NaHS in Aem2, on the lattice of AgHS / r2SCAN+D3(BJ) / mh* (harmonic average over directions) 1.187 mₑ
MgMnSi in P4/nmm / DFT-PBEsol / net magnetic moment μ 0.6 Bohr magnetons per atom
MgHg2Zn2Se5 in I-4m2, tetragonal / DFT-HSE06 / ΔEf -0.7 eV atom⁻¹
wurtzite magnesium telluride, +5.4% shear strain between [1-100] and [11-20] / DFT-PBEsol / average electron effective mass 0.17 mₑ
carbon dioxide-III in Cmce, orthorhombic / HSE06+D3 / average volume per atom 15 A^3/atom; vs lab value: CO2 (Pa-3): volume = 14.82 Å³/atom (150 K, diffraction)
CuNiAl in P3m1, trigonal / MS-B86bl / calculated band gap Eg 0.0 eV
C10HgMn2O10 in P-1, triclinic, at 3 GPa / r2SCAN+rVV10 / a 5.795 Å / b lattice parameter 5.856 Å / lattice parameter c 8.885 Å / D_calc 3.299 g/cm³ / average distance from each atom to its closest neighbor 1.264 Å / shortest O–X distance (X in the first shell) 1.143 Å; vs lab value: C10HgMn2O10 (P-1): a = 6.325 Å (single crystal, single-crystal X-ray diffraction, on the paper's own axes)
ruthenium dioxide (RuO2) in P42/mnm, tetragonal / WC / DOS within ~0.2 eV of EF 0.601 states/eV per atom
In2Ga3AsSb4 in R3m, rhombohedral / DFT-r2SCAN / ΔEf -0.3 eV atom⁻¹
AuNbS3 in P21/m, monoclinic / r2SCAN+D3(BJ) / ΔEf -0.8 eV atom⁻¹
pyrite-type GeN2 in Pa-3, cubic, +0.5% biaxial strain in the (001) plane / PET-OMAD-S (machine-learned potential) / strain energy Es 0.710 meV/atom / mean biaxial stress (tension positive) 2.708 GPa
CH8N4O4S in P-1, triclinic, at 1 GPa / r2SCAN+D3(BJ) / maximum first-shell bond length around hydrogen 1.050 Å / volumetric strain -5.497 %
AgAuCaO2 in C2/c, monoclinic / mBJ / average electron effective mass 0.87 mₑ
Cd3Be2S3Te2 in I-4m2, tetragonal / PET-OMAD-S (machine-learned potential) / arithmetic mean of the Voigt and Reuss shear moduli 23.48 GPa / E_Hill 62.30 GPa / single-crystal elastic constant C11 92.83 GPa / single-crystal elastic constant C12 32.46 GPa / single-crystal elastic constant C13 50.63 GPa / single-crystal elastic constant C33 88.48 GPa
ZnIn3AsSe4 in P1, triclinic, P1 order with 50% unlike pairs / DD-RSH-CAM / calculated band gap Eg 1.8 eV
In2Ge2Te7 in C2/m, monoclinic / DFT-PBEsol (remark: doubtful) / b lattice parameter 8.545 Å
praseodymium(III) oxide (Pr2O3) in P-3m1, trigonal, -2.4% biaxial strain in the (11-20) plane / MACE-MPA-0 (machine-learned potential) / average volume per atom 16 A^3/atom; vs lab value: unstrained Pr2O3 (P321): volume = 15.40 Å³/atom (diffraction)
Co5Ir in P4/mmm, tetragonal, -1.5% biaxial strain in the (001) plane / OFR2 / net magnetic moment μ 1.4 Bohr magnetons per atom
Ga2Al4P3Sb3 in P-4m2, tetragonal / DFT-r2SCAN / mh* (harmonic average over directions) 0.214 mₑ
FePdS2 in P-6m2, hexagonal, on the lattice of VPdS2 / OFR2 / DOS within ~0.2 eV of EF 0.691 states/eV per atom / ⟨vF⟩ 3.064 10⁵ m/s / spin polarization ratio near the Fermi energy 14.33 % / largest local magnetic moment (spin contribution) 2.091 μB
Cs3RbOBr2 in Immm / DFT-PBEsol / calculated smallest valence-to-conduction band gap at the same k-point 0.594 eV
InAl2Ga2P3As2 in Cm, monoclinic / DFT-PBEsol / ΔEf -0.4 eV atom⁻¹
iridium monoboride (IrB) in Cmcm, orthorhombic, +3% biaxial strain in the (010) plane / HSEsol / calculated band gap Eg 0.0 eV
cubic perovskite CaSnO3 in Pm-3m / PET-OMat-S+D3(BJ) (machine-learned potential) / average volume per atom 13 A^3/atom; vs lab value: volume = 10.97 Å³/atom (diffraction)
Li2CsAsI6 in R-3, rhombohedral / DFT-PBEsol (remark: doubtful) / average electron effective mass 1.18 mₑ
Mg5S2SeTe2 in C2/m, monoclinic / DFT-PBEsol / average volume per atom 21 A^3/atom
InGeTe3 in P21/m, monoclinic / DFT-PBEsol / a 5.587 Å / b lattice parameter 4.245 Å / lattice parameter c 12.63 Å / D_calc 6.339 g/cm³ / average distance from each atom to its closest neighbor 2.801 Å / lattice angle β of the conventional cell 94.16 °
V2Ni5Pd5 in Pmmm, on the lattice of Nb2Ni5Pd5 / DFT (LDA) / net magnetic moment μ 0.0 Bohr magnetons per atom
InAlPAs in P3m1, +1.5% uniaxial strain along [1-100] / r2SCAN+D3(BJ) / average volume per atom 24 A^3/atom
Zr2MnIr2RhAl2 in P-4m2, tetragonal / r2SCAN-L / DOS within ~0.2 eV of EF 0.273 states/eV per atom
FeTaTe3 in P21/m, spins ferromagnetic / HLE17 / calculated band gap Eg 0.0 eV
In2GeS5 in P1, triclinic / TM / calculated band gap Eg 1.9 eV